Simulation summary

[HSE06] KFeAs (P4/nmm): calculated band-gap energy = 1.41 eV
[HSE06] Mn5SnO8 (I-4m2): calculated band-gap energy = 0.00 eV
[r2SCAN] Y3HfZn4 (P4/mmm): calculated band-gap energy = 0.00 eV
[HSE06] GeSe (R-3m): calculated band-gap energy = 0.18 eV; vs experimental value: GeSe (Pnma): band gap 1.2 eV (optical)
[r2SCAN+rVV10] K3Pm2DyS6 (C2/m) (remark: 4f levels left out): calculated band-gap energy = 2.56 eV
[GW (G₀W₀@r2SCAN)] Bi3(TeO6)(BO3) (P63): calculated band-gap energy = 4.50 eV
[r2SCAN+rVV10] Rb2NpCl2F4 (C2/m): calculated band-gap energy = 1.63 eV
[HSE06] Sc7SbS5 (Cmcm): calculated band-gap energy = 0.00 eV